Calculated properties

crystal & symmetry & system & method & remark & result & measured \\
\hline
Lu2MgS4 & Fd-3m, no. 227 & - & PET-OMAD-S (machine-learned potential) & - & volume 22.9 Å^3/atom & volume = 23.44 Å³/atom (diffraction) \\
TaAgCs2S4 & Fddd, no. 70 & -1.5% uniaxial strain along [100] & DFT (PBEsol) & - & volume 31.3 Å^3/atom & unstrained TaAgCs2S4 (Fddd): volume = 32.40 Å³/atom (diffraction) \\
Ni2PrSb2 & I4/mmm, no. 139 & - & PET-OMat-S (machine-learned potential) & not the ground state & volume 20.5 Å^3/atom & - \\
ordered Hf0.5Zr0.5NbN2 & Pmm2, no. 25 & +2% biaxial strain in the (001) plane & DFT (PBEsol) & - & volume 11.3 Å^3/atom & - \\
CaZn3O4 & Cm & - & DFT (PBE) & - & volume 13.7 Å^3/atom & - \\
NiPd3Ge2Si2 & Pm, no. 6 & - & DFT (PBEsol) & - & formation enthalpy -0.53 eV atom⁻¹ & - \\
MnZnO2 & Cm & - & PET-OMat-S (machine-learned potential) & doubtful & Debye temperature Θ_D from the average sound velocity 370.7 K & - \\
Pt2ZrCo2 & I4/mmm, no. 139 & - & AM05 & - & net magnetic moment μ 0.62 Bohr magnetons per atom & - \\
AuLi & Pm-3m & on the lattice of AuMg & DFT (PBEsol) & - & DOS near E_F (about ±0.2 eV) 0.226 states/eV per atom; ⟨v_F⟩ 11.12 10⁵ m/s & - \\
delta-NiIn & Pm-3m & - & DFT (PBE) & - & DOS near E_F (about ±0.2 eV) 0.469 states/eV per atom; ⟨v_F⟩ 7.137 10⁵ m/s & - \\
AlGaO3 & R3c, no. 161 & - & PBE+D3(BJ) & - & electron band mass 0.33 m0 & - \\
ordered Sn0.25Ge0.5625Si0.1875 & P3m1, no. 156 & - & DFT (r2SCAN) & - & formation enthalpy 0.09 eV atom⁻¹ & - \\
PbGeSSe & Pmn21, no. 31 & - & DFT (PBEsol) & doubtful & hole effective mass (harmonic mean over directions) 0.475 m0 & - \\
CoNiAl4 & P4/nmm & - & DFT (PBE) & - & volume 15.2 Å^3/atom & - \\
MgHgZnTe3 & Imm2 & -2% uniaxial strain along [010] & DFT (PBEsol) & - & longest Zn bond length in the first coordination shell 2.649 Å; avg. transverse strain ε_T 0.653 % & - \\
HgCd3Mg2Te6 & Cm, no. 8 & - & DFT (PBE) & - & formation enthalpy -0.54 eV atom⁻¹ & - \\